Simulation summary

According to HSE06+D3, S [R-3] has a volume of 22.4 Å³ per atom. When it is measured, the volume is 23.56 Å³/atom (183 K, diffraction).